First-principles data

With DFT (LDA), we obtain for the MnP-type PdSi(001) surface (12.2 Å film) a density of states within about 0.2 eV of the Fermi energy of 0.400 states/eV per atom.
Calculations on the tetragonal HfO2(101) surface (11.7 Å film) with HSE06@PBE yield a calculated VBM–CBM gap of 6.11 eV. As measured, bulk HfO2 (phase not stated) has a band gap of 5.8 eV.
Calculations on the In2GaP3(010) surface (Imm2, orthorhombic) (18.2 Å film) with DFT-PBEsol yield a mean NN distance of 2.423 Å, a distance between the top and bottom atomic planes of the slab of 16.48 Å and a smallest interatomic separation of 2.353 Å.
With PET-OMat-S (machine-learned potential), we obtain for a neutral iron vacancy (V_Fe) in marcasite FeS2 (Pnnm, orthorhombic) (24-atom cell, Fe-rich) a defect formation enthalpy ΔH_f of 2.37 eV.
With DFT-PBE, we obtain for a neutral H interstitial in Li5SbO5 (C2/m) (44-atom cell) (remark: doubtful: the moment doesn't fit the electron count, so bands are partly filled on this k-mesh) a cell spin magnetic moment of 0.556 μ_B and a max. atomic spin moment m_s of 0.065 μ_B.
With DFT-r2SCAN, we obtain for a neutral boron vacancy (V_B) (3-fold site) in Ta3B4 (Immm, orthorhombic) (35-atom cell, B-rich) a defect formation enthalpy ΔH_f of 0.83 eV.
With DFT-PBE, we obtain for CoNiGeSi (P21, monoclinic) a mean atomic volume of 11.9 A^3/atom.
With PBE0@PBE, we obtain for the LiInO2(11-20) surface (R-3m, rhombohedral) (7.9 Å film) a calculated VBM–CBM gap of 3.72 eV. As measured, bulk LiInO2 (tetragonal, I41/amd) has a band gap of 4.0 eV (powder, UV-vis diffuse reflectance).
With DFT-PBE, we obtain for Hf4ZrNbC2N4 (Amm2, orthorhombic) a density of states within about 0.4 eV of the Fermi energy of 0.275 states/eV per atom.
Calculations on Sr4TeS3 (Pm-3m, cubic) with MACE-MPA-0 (machine-learned potential) yield a mean atomic volume of 30.6 A^3/atom.
Calculations on Pt2GeSi (Pmma, orthorhombic) with DFT-PBE (remark: without LO-TO splitting) yield a highest-frequency Γ mode without LO–TO splitting of 323 cm-1.
Calculations on a chlorine-for-oxygen substitution (Cl_O) (6-fold site) in BaTiO3 (Cmm2, orthorhombic) (under +2.4% of biaxial strain in the (110) plane, 1 in 18) with DFT-PBE yield a cell parameter a of 5.718 Å, a b-axis length of 5.773 Å, a unit-cell edge length c of 4.304 Å, an average distance from the impurity site to the 2 nearest atoms of 2.414 Å and a volume change per atom of 2.493 %.
With DFT-r2SCAN, we obtain for the K2NiF4-type Sr2VO4(001) surface (18.8 Å film) a density of states within about 0.2 eV of the Fermi energy of 0.317 states/eV per atom, a spin polarisation of the electronic states near the Fermi level of 94.29 % and a max. atomic spin moment m_s of 0.798 μ_B.
Calculations on CdZn2S3 (I-4m2, tetragonal) with DFT-PBE yield a mean atomic volume of 22.0 A^3/atom.
Calculations on a bismuth-for-molybdenum substitution (Bi_Mo) in WMoTe4 (P-3m1, trigonal) (25% Bi) with DFT-r2SCAN yield a calculated energy separation between the highest filled and lowest empty states of 0.000 eV.
With HSE03, we obtain for a (0001) film of Li3Bi (about 8 Å thick) a calculated lowest direct bandgap of 1.281 eV.